r2SCAN+U predicts that vanadium oxydifluoride (VOF2) in No. 80 has a computed least direct gap of 1.85 eV.
HSE06+D3 predicts that As2Se2S in P1 has a computed least direct gap of 1.17 eV and a density of 4.68 g/cm³.
hybrid DFT (HSE06) gives LuBiTe3 in No. 160 a computed least direct gap of 1.42 eV.
hybrid DFT (HSE06) predicts that gamma-manganese selenide has a computed least direct gap of 3.37 eV. In the lab, MnSe (P63mc) shows a band gap of 3.5 eV (nanostructure, optical gap).
hybrid DFT (HSE06) predicts that delafossite CuCoO2 in No. 166 has a computed least direct gap of 3.25 eV.
DFT (r2SCAN) gives TaVO4 in No. 65 a computed least direct gap of 0.62 eV.
r2SCAN+rVV10 gives K2Tl2Al3F13 in P2/m a computed least direct gap of 5.30 eV.
DFT-PBE gives LuAP (LuAlO3) in No. 167 a computed least direct gap of 4.97 eV.
DFT (r2SCAN) gives Cs5Cu4O9 in No. 44 a computed least direct gap of 1.28 eV.
r2SCAN+U+rVV10 gives MnTiI2Cl2 in No. 164 a computed least direct gap of 2.18 eV.
DFT (r2SCAN) predicts that PbSnMo2S6 in No. 7 has a computed least direct gap of 0.76 eV.
HSEsol gives Ba2Al6S11 in P1 a computed least direct gap of 3.32 eV, a density of 3.07 g/cm³ and an energy above competing phases of 73 meV/atom.
DFT (r2SCAN) gives Ac2MgSiO6 in No. 186 a computed least direct gap of 4.93 eV.
r2SCAN+rVV10 gives CsAg2ICl2 in No. 11 a computed least direct gap of 2.60 eV.
hybrid DFT (HSE06) predicts that SiOS in No. 36 has a computed least direct gap of 5.74 eV.
hybrid DFT (HSE06) gives Ba2GdWO6 in No. 225 a computed least direct gap of 1.10 eV.